Computed values

Formula	Symmetry	System	Functional	Remark	Result	experimental value
Sr<sub>6</sub>AlInO<sub>2</sub>	Fm-3m	+1.5% biaxial strain parallel to (001), zero out-of-plane strain	r²SCAN-L	-	density of states within about 0.2 eV of the Fermi level 0.889 states/eV per atom	-
LaTiNi<sub>2</sub>Ge<sub>2</sub>	P-3m1	-	LDA (VWN)	-	density of states within about 0.2 eV of the Fermi level 0.657 states/eV per atom	-
Cu<sub>2</sub>FeGeSe<sub>4</sub>	Pmn2<sub>1</sub>	-	GGA-PBEsol	not the ground state	magnetic moment 0.47 μB/atom	-
TaMnSe5	P21/m	-	r²SCAN+rVV10	not the ground state	density of states within about 0.4 eV of the Fermi level 0.262 states/eV per atom; spin polarisation near the Fermi level 63.26 %; largest spin moment on one atom 3.788 μB	-
Ni<sub>6</sub>PtGe<sub>4</sub>	P3m1	applied [11-20]–[0001] shear of +3%	r²SCAN	-	mean distance to the nearest neighbour 2.367 Å; shortest distance from Ni to its first shell of neighbours 2.268 Å; longest distance from Ni to its first shell of neighbours 3.201 Å	-
AgCuHgGeS<sub>4</sub>	I-4	-	PET-MAD-S 1.6 (machine-learned potential)	-	formation energy -0.36 eV/atom	-
Sc<sub>5</sub>AsBi<sub>4</sub>	Immm	-	BEEF-vdW	doubtful: it includes the strain energy of another functional's geometry	formation energy -0.72 eV/atom	-
A15 Nb<sub>3</sub>Si	Pm-3n	biaxially strained by +2.4% in the (111) plane	GGA-PBEsol	-	volume 16.5 Å³/atom	unstrained Nb3Si (Pm-3m): volume = 18.79 Å³/atom (diffraction)
Sr<sub>2</sub>NiF<sub>6</sub>	Cmce	-	GGA-PBEsol	-	formation energy -3.09 eV/atom	-
C<sub>14</sub>H<sub>4</sub>S<sub>12</sub>	P-1	biaxially strained by +1.2% in the (010) plane	rVV10	-	volume 15.4 Å³/atom	unstrained C14H4S12 (P-1): volume = 15.67 Å³/atom (292 K, diffraction)
CsLuCdS3	Cmcm	-	GGA-PBEsol	-	calculated smallest direct gap 2.650 eV	-
CdMoF<sub>6</sub>	R-3	biaxially strained by +0.8% in the (0001) plane	GGA-PBEsol	-	largest spin moment on one atom 1.225 μB	-
VCd<sub>3</sub>	Pm-3m	under uniaxial strain of -1% in the [110] direction	GGA-PBEsol	not the ground state	calculated band gap 0.00 eV	-
Pb<sub>2</sub>Ge<sub>3</sub>C	Cm	-	r²SCAN	-	density of states within about 0.2 eV of the Fermi level 0.124 states/eV per atom	-
MgZrO3	P4mm	-	GW (G₀W₀@PBE)	-	calculated smallest direct gap 3.907 eV	-
CrFeCo<sub>4</sub>Al<sub>2</sub>	R-3m	-	GGA-PBEsol	-	density of states within about 0.2 eV of the Fermi level 0.599 states/eV per atom; spin polarisation near the Fermi level 94.22 %; largest spin moment on one atom 2.681 μB	-
LuWF<sub>6</sub>	Fm-3m	-	PET-MAD-S 1.6 (machine-learned potential)	-	formation energy -3.08 eV/atom	-
AlAsSiS	P3m1	biaxially strained by -1% in the (0001) plane	LAK	-	hole mass (harmonic mean over directions) 0.600 m_e; median energy of the optical transitions 5.586 eV	-
CoCu<sub>3</sub>C<sub>6</sub>N<sub>6</sub>	P-31m	in the unit cell of CoAg<sub>3</sub>C<sub>6</sub>N<sub>6</sub>	MS1	-	electron effective mass 2.57 m_e	-
UPdGa	P-62m	-	HSE	doubtful: it includes the strain energy of another functional's geometry	formation energy -0.81 eV/atom	-
In<sub>4</sub>AlP<sub>4</sub>Sb	R3m	under uniaxial strain of -1% in the [0001] direction	HSE	-	calculated band gap 0.19 eV	-
BaO	P6<sub>3</sub>mc	-	DD-r²SCANH	-	calculated smallest direct gap 4.782 eV	BaO (NaCl type, Fm-3m): smallest direct gap = 3.98 eV (single crystal, 2 K, direct gap at X point)
chalcopyrite MgGeAs<sub>2</sub>	-	2 GPa	GLLB-SC	-	hole mass (harmonic mean over directions) 0.228 m_e	-
SnPb<sub>14</sub>Si	R3m	-	GGA-PBEsol	-	volume 39.3 Å³/atom	-